rhombohedral In4AlP2As3 (R3m) by DFT (PBE) -> B0 55 GPa
rhombohedral LuScNi2Sb2 (lutetium scandium nickel antimonide) (R3m) by DFT (PBEsol) (remark: doubtful: the gap is so narrow that the bands may be inverted) -> hole effective mass mh* harmonically averaged over directions 0.297 mₑ
rhombohedral CdZn4Te5 (cadmium zinc telluride) (R3m), (11-20) facet, 4.3 Å thick by DFT (PBEsol) -> average nearest-neighbour interatomic distance 2.583 angstrom, film thickness t from the outermost nuclear positions 3.021 angstrom, shortest nearest-neighbor distance 2.560 angstrom
monoclinic MgZnCd4O6 (magnesium zinc cadmium oxide) (Cm) by SevenNet-0 (machine-learned potential) -> B0 100 GPa
Al3GaSb4 (P3m1) by PBE0 (remark: doubtful: it includes the strain energy of another functional's geometry) -> energy of mixing ΔE_mix (reference states: AlSb and GaSb, both in space group P63mc) 0.843 meV atom⁻¹
monoclinic WMoS2Se2 (Pm) by DFT-LDA -> hole effective mass mh* harmonically averaged over directions 0.818 mₑ
rhombohedral silver(0001) (R-3m), 21.3 Å thick by DFT (PBEsol) (remark: doubtful) -> work function Φ 4.66 eV [experimental value: Ag (phase not stated): work function 4.64 eV (one particular crystal face)]
monoclinic BeGeAsP (Pm), neutral point defect Ge_i, 32-atom cell, μi = μi(pure element) by PET-OMat-S (machine-learned potential) -> E_f 2.84 eV
trigonal Pt2Se3Te (P-3m1) by PBE+D3(BJ) -> a 3.848 angstrom, c lattice constant 19.42 angstrom
tetragonal Mg2SSe (P4/mmm) by HSE06@PBE -> calculated band gap 3.12 eV
Ba2H3NO6 (P-62m), neutral O vacancy (3-fold site), 24-atom cell by DFT (PBEsol) -> mean outward relaxation of the nearest neighbours around the defect -0.068 angstrom, maximum displacement of a host atom from its unrelaxed position 0.191 angstrom
monoclinic InGa7Se8 (indium gallium selenide) (Pm) by PBE+D3(BJ) -> a 6.601 angstrom, b-axis length 3.809 angstrom, c lattice constant 15.98 angstrom, conventional unit-cell parameter β 90.06 deg
MoPb2 (P6422) by DFT (PBEsol) -> calculated band gap 0.00 eV
SnSSe (C2/m) by HSE06 hybrid DFT -> calculated band gap 1.38 eV [experimental value: SnSSe (alloy, P-3m1): band gap 1.59 eV (nanostructure, diffuse reflectance)]
HfTiO4 (I-4m2), Nb substituting for Ti, 1 in 5 by r²SCAN+D3(BJ) -> calculated largest energy gap near the Fermi level 2.957 eV, calculated energy gap between occupied and unoccupied states 0.000 eV [experimental value: HfTiO4 (orthorhombic, Pbcn): optical gap 3.42 eV (film, as deposited, indirect allowed transition, XPS Hf:Ti 0.48:0.52, optical absorption)]
hexagonal TaNbC2 (tantalum niobium carbide) (P-6m2), (11-20) facet, 7.4 Å thick by DFT (PBEsol) -> total DOS at the Fermi energy 0.507 states/eV per atom
ScGa3C3 (P-6m2), (11-20) surface, 6.9 Å film by DFT-LDA -> ionisation energy 3.96 eV
trigonal Eu-In-Bi compound EuIn2Bi2 (P-3m1) by PET-OMat-S (machine-learned potential) -> lowest zone-centre optic mode frequency (negative when imaginary) 37.61 cm-1
trigonal HfSiC2(11-20) (P3m1), 8.4 Å thick by WC -> ionisation energy 3.86 eV
trigonal platinum ditelluride (P-3m1), neutral point defect H_i, 27-atom supercell, Te-rich conditions by MACE-MPA-0 (machine-learned potential) (remark: doubtful: it includes the strain energy of another functional's geometry) -> E_f 0.96 eV
In3AlGa2S3Se3, sheet by DFT (PBEsol) (remark: doubtful) -> electron affinity 4.24 eV
tetragonal Ti3CN2(001) (I4/mmm), 6.4 Å thick by WC -> calculated band gap 0.00 eV
β′-CuZn, point defect Nb_Zn, 1 in every 16 substituted by DFT (PBEsol) -> density of states within about 0.4 eV of the Fermi energy 0.381 states/eV per atom
monoclinic Ni-Al compound Ni2Al5 (C2/m) by DFT (PBEsol) -> a 9.045 angstrom, b-axis length 3.864 angstrom, c lattice constant 5.613 angstrom
hexagonal Sc2OSSe (P63mc) by DFT (PBEsol) -> elastic tensor component C13 43.02 GPa, elastic tensor component C33 167.3 GPa, elastic tensor component C44 34.55 GPa
monoclinic Nb-W-Mo compound NbW2Mo3(100) (C2/m), 14.2 Å thick by DFT (PBEsol) -> work function Φ 4.18 eV
cristobalite-like germanium diselenide(110) (I-42d), 10.2 Å thick by optB86b-vdW -> ionisation energy 6.16 eV
cubic cadmium oxide(110) (F-43m), 5.4 Å thick by rSCAN (remark: doubtful: it includes the strain energy of another functional's geometry) -> surface energy γ 0.93 J/m² [experimental value: CdO (Fm-3m): mean surface energy 0.5 J/m² (rough surface enthalpy from heat of dissolution of powder, heat of solution calorimetry)]
rhombohedral GaAlO3 (gallium aluminum oxide) (R-3), (0001) facet, 17.7 Å thick by DFT (PBE) -> ionisation energy 6.68 eV
tetragonal WGeSi(110) (I4mm), 9.2 Å thick by DFT (PBEsol) -> surface energy γ 2.22 J/m²
hexagonal germanium dioxide, point defect B_Ge, 1 in every 9 substituted by DFT-LDA -> calculated largest energy gap near the Fermi level 3.020 eV, calculated energy gap between occupied and unoccupied states 0.120 eV [experimental value: undoped GeO2 (hexagonal, quartz type, P3121): band gap 6.6 eV]
hexagonal manganese bismuth(11-20) (P63/mmc), 6.5 Å thick by DFT-LDA -> calculated band gap 0.00 eV [experimental value: bulk MnBi (low-temperature phase, NiAs type, P63/mmc): band gap 0 eV (metallic, no gap)]